Computed values

HSE06 hybrid DFT run on BaSrPtCl [P21/m] finished: volume per atom = 31.4 Å3/atom
r2SCAN meta-GGA run on Al3GaGeO8 [Cm] finished: volume per atom = 10.2 Å3/atom
SCAN+rVV10 run on WPt2 [Immm], -1.5% uniaxial strain along [100] finished: volume per atom = 14.6 Å3/atom
PET-OMat-S+D3(BJ) (machine-learned potential) run on LiO [C2/m], -1.2% uniaxial strain along [010] finished: volume per atom = 8.6 Å3/atom; vs expt.: unstrained LiO (P63/mmc): volume 8.47 Å³/atom (diffraction)
DFT (PBEsol) run on MgHfN2 [I41/amd], +1.2% uniaxial strain along [100] finished: volume per atom = 11.2 Å3/atom
DFT (PBEsol) run on Li (lithium) [Fm-3m] finished: volume per atom = 20.1 Å3/atom; vs expt.: volume 21.35 Å³/atom (diffraction)
HSE06 hybrid DFT run on PbSiGe6 [I-4], +2% biaxial strain in the (001) plane finished: volume per atom = 25.0 Å3/atom
r2SCAN meta-GGA run on CaLaPd [I4mm] finished: volume per atom = 29.8 Å3/atom